Simulation summary

r2SCAN, from the optical spectrum run on ZrRhCu in P4/nmm finished: plasma energy of the free electrons = 4.87 eV
r2SCAN+rVV10 run on Zr4GeTe5 in R-3m finished: shear modulus = 23 GPa, Young's modulus = 57 GPa
r2SCAN meta-GGA run on alpha-AlF₃, (11-20) slab finished: surface energy = 1.12 J/m2
r2SCAN with the coupling to phonons run on Ba₂Pt in No. 166 finished: Sommerfeld coefficient γ in r2SCAN = 3.70 mJ/(mol K²)
vdW-DF3-opt2 run on pilsenite (Bi4Te3) in R-3m finished: volume = 34.6 Å³/atom; vs measured: volume = 34.22 Å³/atom (diffraction)
r2SCAN meta-GGA run on ScZr7 in Immm finished: net moment = 0.00 μB/atom
r2SCAN+rVV10 run on ordered SrSe₀.₇₅S₀.₂₅ in No. 166 finished: lattice thermal conductivity along a at 300 K by the Boltzmann equation in r2SCAN = 9.08 W/(m K), lattice thermal conductivity along b at 300 K by the Boltzmann equation in r2SCAN = 9.08 W/(m K), lattice thermal conductivity along c at 300 K by the Boltzmann equation in r2SCAN = 8.32 W/(m K), free path beyond which half of the heat is carried at 300 K by the Boltzmann equation in r2SCAN = 33.0 nm, mean lattice thermal conductivity with one isotope of each element at 300 K by the Boltzmann equation in r2SCAN = 9.08 W/(m K), share of the heat-carrying phonons' scattering that is by four-phonon collisions at 300 K by the Boltzmann equation in r2SCAN = 12.1 %
G0W0 from PBEsol run on Fe₃Zr in No. 221 finished: lifetime of electrons at 2 eV by G0W0 from PBEsol = 3.6 fs, inelastic mean free path of electrons at 2 eV by G0W0 from PBEsol = 0.9 nm, inelastic mean free path of electrons at 5 eV by G0W0 from PBEsol = 0.8 nm, lifetime of holes at 2 eV by G0W0 from PBEsol = 2.2 fs, inelastic mean free path of holes at 2 eV by G0W0 from PBEsol = 0.4 nm, ratio of majority to minority electrons' paths at 2 eV by G0W0 from PBEsol = 4.5
derived from Berry phases for the Born charges (r2SCAN+U) run on O₇WY₃ in No. 63 finished: largest principal Born charge of W = 7.20 e
r2SCAN meta-GGA run on L12 InMg₃ finished: root-mean-square Fermi velocity = 11.68 10⁵ m/s, plasma frequency along a = 7.79 eV, plasma frequency along b = 7.79 eV, plasma frequency along c = 7.79 eV
ensemble Monte Carlo (on r2SCAN's valleys corrected by HSE06, with an input set by hand) run on As₂SrZn₂ in No. 164, bands: hse06, direction: fastest, kelvin: 300, field: 100, length: 50, height: 0.375 (remark: with an input chosen by hand, with couplings borrowed from higher states) finished: electron mobility along the field by Monte Carlo = 750 cm²/(V s)
r2SCAN+U run on FeO₆PtSb in No. 163 finished: shear modulus = 94 GPa, Young's modulus = 243 GPa
r2SCAN+rVV10 with independent particles and HSE06's gap, at long wavelengths run on CuGePS in No. 29 finished: long-wave birefringence by independent particles = 0.125, long-wave refractive index by independent particles = 3.22
r2SCAN meta-GGA run on AlSr₂Zn₇ in No. 115 finished: width of the hyperbolic range of photon energy = 0.00 eV, chroma C* = 14, lightness L* = 86.5, redness a* = -7, yellowness b* = 12, least plasma energy over polarisations = 4.65 eV
r2SCAN+rVV10 run on α-Al₂O₃ finished: lattice thermal conductivity in its best direction at 300 K by the Boltzmann equation in r2SCAN = 40.30 W/(m K)
Boltzmann equation in r2SCAN+rVV10, with Ge's mass set to 28.1 run on AlBa₂Ge₂Li in No. 72, temperature: 300, mass of: Ge, mass: 28.1 finished: mean width of the phonons, as a share of their frequency, at 300 K by the Boltzmann equation in r2SCAN, with one element's mass changed = 1.90 %, share of the lattice thermal conductivity that is tunnelling between modes at 300 K by the Boltzmann equation in r2SCAN, with one element's mass changed = 3.00 %, share of the heat-carrying phonons' scattering that is by four-phonon collisions at 300 K by the Boltzmann equation in r2SCAN, with one element's mass changed = 6.0 %, free path beyond which half of the heat is carried at 300 K by the Boltzmann equation in r2SCAN, with one element's mass changed = 63.6 nm
HSE06 hybrid DFT run on zircon-type HfO₄Si finished: least vertical distance from the electrons' band to the next, near its edge, in HSE06, up to 5 eV = 0.00 eV
r2SCAN meta-GGA run on Al₅Co₂Ho₃ in No. 127, (310) slab finished: surface energy = 1.58 J/m2
Boltzmann equation in r2SCAN run on orthorhombic BiNbO₄ finished: share of the lattice thermal conductivity that is tunnelling between modes at 300 K by the Boltzmann equation in r2SCAN = 20.04 %, ratio of the best direction's lattice thermal conductivity to the worst's at 300 K by the Boltzmann equation in r2SCAN = 1.46, lattice thermal conductivity in its worst direction at 300 K by the Boltzmann equation in r2SCAN = 2.11 W/(m K), mean width of the phonons, as a share of their frequency, at 300 K by the Boltzmann equation in r2SCAN = 3.19 %, mean lattice thermal conductivity in r2SCAN at 300 K = 2.6 W/(m K)
r2SCAN meta-GGA run on O₆Rh₂U in No. 136, (110) slab finished: surface energy = 1.34 J/m2
AMSET without the carriers' screening of phonons (r2SCAN's bands fitted to HSE06's, with spin-orbit coupling) run on Mg5SeS4 in I4/mmm finished: share of polar phonons in the pure crystal's scattering of electrons at 600 K = 99 %, ratio of the best axis's peak power factor with electrons at 600 K by AMSET to the worst axis's at that doping = 1.8, peak power factor with electrons at 600 K by AMSET along the best axis = 7.0 μW/(cm K²), conductivity with 10¹⁹ electrons per cm³ at 600 K by AMSET = 30 S/cm, mobility with 10¹⁹ electrons per cm³ at 600 K by AMSET = 19 cm²/(V s)
G0W0 from r2SCAN (with r2SCAN's spin-orbit coupling added) run on Ca₃GeN₃ in No. 148 finished: calculated least direct gap by G0W0 with spin-orbit coupling = 1.89 eV, calculated excess of the least direct gap over the band gap by G0W0 with spin-orbit coupling = 0.35 eV
HSE06 hybrid DFT run on DyO₆SbSn in No. 149 finished: lattice thermal conductivity along a at 300 K by the Boltzmann equation in HSE06 = 13.41 W/(m K), lattice thermal conductivity along b at 300 K by the Boltzmann equation in HSE06 = 13.41 W/(m K), lattice thermal conductivity along c at 300 K by the Boltzmann equation in HSE06 = 10.05 W/(m K), free path beyond which half of the heat is carried at 300 K by the Boltzmann equation in HSE06 = 66.4 nm, mean lattice thermal conductivity with one isotope of each element at 300 K by the Boltzmann equation in HSE06 = 12.44 W/(m K), share of the heat-carrying phonons' scattering that is by four-phonon collisions at 300 K by the Boltzmann equation in HSE06 = 3.8 %
HSE06 hybrid DFT run on Mg₂O₅Te in No. 63 finished: energy of formation = -1.94 eV/atom